Simulation summary

Within GGA-PBEsol, Li3N in P6/mmm ((10-10) in-plane biaxial strain of +1.5%) (remark: doubtful) is found to have a static εr of 11. When unstrained Li3N (P6/mmm) is measured, the static permittivity is 10.5 (in the basal plane, infrared reflectivity).
Within HSE06 hybrid DFT, an atomically thin sheet of ordered Sn0.5Ge0.5Se (+0.8% in-plane uniaxial strain perpendicular to the shortest lattice vector) (remark: doubtful) is found to have an electron affinity (EA) of 3.1 eV.
Within HSE06@PBE, ZnSnO3 in R32 (optimized starting from the rhombohedral R3 phase) is found to have a calculated Eg (direct) of 3.066 eV. In the lab, ZnSnO3 (R-3) shows an optical gap of 3.7 eV (at an unstated temperature, by optical absorption).
Within GGA-PBE, Zr2CSn MAX phase in P63/mmc is found to have a DOS within ~0.2 eV of EF of 0.404 states/eV per atom.
HgZn3S2Te2 in P3m1 ((0001) in-plane biaxial strain of -1.5%) was studied in GGA-PBEsol, where its cell volume per atom equals 24 Å³/atom.
Al3InN4 in P-43m (P-43m order) was studied in r2SCAN meta-GGA, where its lattice parameter a equals 4.522 Å, its mass per unit volume equals 4.521 g/cc and its nearest-neighbor distance averaged over all atoms equals 1.937 Å.
Within PET-OMat-S+D3(BJ) (machine-learned potential), SrMgSe2 in R-3m ((0001) in-plane biaxial strain of -0.75%) is found to have a ΔE vs. the undeformed cell of 0.878 meV atom⁻¹ and an average in-plane stress (tensile positive) of -0.767 GPa.
ZrPtGe2 in Pmn21 ((010) in-plane biaxial strain of +2.4%) was studied in PET-MAD-S 1.6 (machine-learned potential), where its cell volume per atom equals 18 Å³/atom.